Simulation summary

- antiperovskite InLa3N, neutral N vacancy, simulation box of 40 atoms: PBEsol DOS within ~0.4 eV of E_F 0.656 states/eV per atom
- In4AlGa3P8 (P3m1): PBEsol formation enthalpy -0.29 eV atom⁻¹
- Ca3H2I4 (I4/mmm): r2SCAN volume per atom 39.1 Å^3/atom
- H2LiO2P (No. 12), ultrathin sheet, 1 ML: LDA (remark: doubtful: it includes the strain energy of another functional's geometry) formation enthalpy -1.54 eV atom⁻¹
- Bi2GeTe4 (No. 160), ultrathin sheet, 1 ML: LDA (remark: doubtful) ionization potential 4.88 eV
- Bi4S3Te3 (No. 8), neutral Bi-on-S antisite (site 3 of 3), simulation box of 30 atoms: PBE+D3(BJ) (remark: doubtful) total magnetic moment per cell 0.241 μB, maximum spin magnetic moment on a single atom 0.032 μB
- HfN2Ti(10-10) surface (No. 164), 5.3-Å-thick slab: r2SCAN electron work function 3.99 eV
- Ge4N8SiSn (No. 12), Sb replacing Ge (4-fold site), site fraction 1/8: WC (remark: doubtful: it includes the strain energy of another functional's geometry) substitutional energy 2.26 eV
- TaPO5 (P4/nmm): PBE volume per atom 12.3 Å^3/atom [lab value: TaPO5 (P21/c): volume = 14.08 Å³/atom (diffraction)]
- InPdSn (No. 156): PBE lattice parameter a 3.430 Å, c 6.510 Å, mass per unit volume 8.510 g/cm^3, mean nearest-neighbour distance 2.771 Å, closest atom–atom distance 2.754 Å
- HfSe4Zr (No. 166): PBE lattice parameter a 5.013 Å, c 18.38 Å, mass per unit volume 7.291 g/cm^3, mean nearest-neighbour distance 2.687 Å, closest atom–atom distance 2.664 Å
- FeMnTe2(10-10) surface (No. 164), 10.8-Å-thick slab: PBE mean nearest-neighbour distance 2.602 Å, slab thickness d between the centres of the outermost atoms 9.635 Å, closest atom–atom distance 2.507 Å
- CdMgSe2 (No. 160), neutral Se-on-Mg antisite, 28-atom supercell, referenced to the pure elements: PET-OMat-S (machine-learned potential) formation energy 3.95 eV
- NbS2Se2W (No. 187), neutral interstitial O atom, simulation box of 24 atoms: PBE (remark: doubtful) DOS within ~0.4 eV of E_F 0.467 states/eV per atom
- IrO4Ti (No. 65): PBEsol volume per atom 10.5 Å^3/atom
- vacancy-ordered double perovskite Cs2I6Zr: TPSS (remark: doubtful: it includes the strain energy of another functional's geometry) formation enthalpy -1.40 eV atom⁻¹
- rutile GeO2(100) surface, 13.3-Å-thick slab: PBEsol E_vac − E_CBM 6.32 eV
- HfO4Si(010) surface (No. 65), 13.0-Å-thick slab: BLYP ionization potential 7.05 eV
- KLiNb2O6 (No. 1): PBE lattice parameter a 5.356 Å, b lattice parameter 5.356 Å, c 6.988 Å
- AuCdLi2 (No. 225), Ag replacing Cd, site fraction 1/8: AM05 DOS within ~0.4 eV of E_F 0.286 states/eV per atom
- hexagonal close-packed Ag(11-20) surface, 5.7-Å-thick slab: PET-OMat-S (machine-learned potential) specific surface energy 0.83 J m-2 [lab value: Ag (phase not stated): mean surface energy = 1.12 J/m² (at melting point)]
- Al3CoTaTi (No. 38): PBEsol DOS within ~0.2 eV of E_F 0.738 states/eV per atom, spin polarization P close to the Fermi level -16.84 %, maximum spin magnetic moment on a single atom 0.606 μB
- Sn2MgCdO4, sheet: PBE (remark: doubtful) E_vac − E_CBM 3.49 eV
- O4TiW (No. 113): PBE lattice parameter a 4.797 Å, c 5.787 Å, mass per unit volume 7.373 g/cm^3, mean nearest-neighbour distance 1.975 Å, closest atom–atom distance 1.970 Å
- C8NbW7 (No. 225): RPBE (remark: doubtful: the cell and its end members may not have kept one structure) ΔE_mix vs. Fm-3m NbC and Fm-3m WC -6.700 meV per atom
- antifluorite Na2S(110) surface, 7.0-Å-thick slab: PBEsol calculated energy band gap 1.99 eV
- Ti2HgSn (Pmmm), (110) surface, 4.8 Å film: PBEsol electron work function 4.36 eV
- Ge7Sn (No. 156), neutral Ge vacancy (site 5 of 7), 32-atom cell, Sn-rich growth conditions: PET-MAD-S 1.6 (machine-learned potential) formation energy 2.59 eV
- MoNiSi (F-43m), Fe substituting for Ni, 1 in 8: PBE substitutional energy -0.98 eV
- rutile O2Ti, neutral Ti vacancy, simulation box of 24 atoms: PBEsol (remark: doubtful: the moment doesn't fit the electron count, so bands are partly filled on this k-mesh) total magnetic moment per cell 2.2 μB, maximum spin magnetic moment on a single atom 0.294 μB
- wurtzite GeSi (No. 186): r2SCAN (remark: doubtful: it includes the strain energy of another functional's geometry) formation enthalpy 0.04 eV atom⁻¹
- AlPt, (110) surface slab, roughly 13 Å in thickness, outermost Al sites occupied by Mn: PBE DOS within ~0.2 eV of E_F 0.481 states/eV per atom, spin polarization P close to the Fermi level -5.03 %, maximum spin magnetic moment on a single atom 4.319 μB